Calculated properties

NiO, 2D sheet by GGA-PBEsol => nearest-neighbor distance averaged over all atoms 1.887 angstrom, vertical distance between the top and bottom atoms 0.031 angstrom, a 3.774 angstrom, average distance from the Ni site to its 4 nearest neighbors 1.887 angstrom
Mg4Ta2Se9 (P-3c1) by MACE-MPA-0 (machine-learned potential) => volume 24 Å³/atom
rhombohedral Ge2ZrSnO6 (R3m) by GW (G₀W₀@PBE) => computed minimum direct band gap 4.500 eV
Td-TaIrTe4, +2% equibiaxial strain in (001) by r²SCAN+D3(BJ) => longest center-to-vertex distance in the Te coordination polyhedron 2.974 angstrom, relative change in the (001) interplanar spacing -2.719 %
rhombohedral NbHfC2 (R-3m) by GGA-PBE => volume 12 Å³/atom
Sc2YAlO6 (R3) by GGA-PBEsol => computed minimum direct band gap 4.448 eV
wurtzite GaAs (P63mc), -1.6% uniaxial strain along [1-100] by GGA-PBEsol => lowest zone-centre optic mode frequency (negative when imaginary) 52.05 cm^-1
cubic perovskite BaTiO3 by GGA-PBE (remark: doubtful) => reciprocal of the direction-averaged inverse hole effective mass 1.149 m_e
YGa5N6 (P-3m1) by rSCAN (remark: doubtful: it includes the strain energy of another functional's geometry) => E_form -0.4 eV atom⁻¹
C15 MgCu2 by rVV10 => lowest zone-centre optic mode frequency (negative when imaginary) 93.78 cm^-1
orthorhombic TlTaO3 (Pbcm) by GGA-PBEsol => computed minimum direct band gap 3.102 eV
TaNb6N7 (P-6m2), -2.4% biaxial strain in the (0001) plane by GGA-PBE => volume 11 Å³/atom
orthorhombic VFe6Co5 (Cmmm), [100], [010] shear strain component = +6.75% by optB88-vdW (remark: doubtful) => computed electronic band gap 0.0 eV
monoclinic Bi2Sb2P3I3 (Cm), -1% equibiaxial strain in (001) by PBE+D3(BJ) => longest center-to-vertex distance in the Bi coordination polyhedron 2.676 angstrom, relative change in the (001) interplanar spacing 1.197 %
orthorhombic La2PdCoSi4 (Amm2) by GGA-PBE => DOS near E_F (about ±0.2 eV) 0.378 states/eV per atom
2H-SnS2 (P-3m1) by GGA-PBE => computed minimum direct band gap 1.654 eV [lab value: smallest direct gap 2.88 eV (optical measurement)]
rhombohedral GeSi9 (R3m), +3% (0001) biaxial strain, out-of-plane dimension fixed by GGA-PBEsol => m_e* 0.28 m_e
tetragonal MnFeNi6 (P4/mmm) by GGA-PBEsol => net magnetization 1.2 μ_B/atom
orthorhombic Pb2ZrSnO6 (Amm2), 6 GPa by r²SCAN => a 8.114 angstrom, cell parameter along the b axis 5.795 angstrom, unit-cell edge length c 5.836 angstrom, density 8.717 g/cc, nearest-neighbor distance averaged over all atoms 2.092 angstrom, min. O–1NN distance 2.001 angstrom
rhombohedral Zn2Sc3AlO8 (R-3m) by GGA-PBE (remark: doubtful: it includes the strain energy of another functional's geometry) => E_form -2.8 eV atom⁻¹
rhombohedral Ti7NbC4 (R3m), -2.4% equibiaxial strain in (10-10) by GGA-PBE => DOS near E_F (about ±0.4 eV) 0.573 states/eV per atom, E_strain 13.25 meV/atom, mean biaxial stress (tension positive) -6.604 GPa
NaCl-type GaN by HSE06+D3(BJ) => computed electronic band gap 1.6 eV [lab value: GaN (wurtzite, P63mc): band gap 3.44 eV (300 K)]
tetragonal MgZnO2 (P-4m2), +2% (001) biaxial strain, out-of-plane dimension fixed by GGA-PBE => nearest-neighbor distance averaged over all atoms 2.019 angstrom, min. O–1NN distance 2.013 angstrom, longest center-to-vertex distance in the O coordination polyhedron 2.037 angstrom
monoclinic PtPdF8 (C2), uniaxial [100] strain of -0.5% by GGA-PBEsol => computed electronic band gap 0.7 eV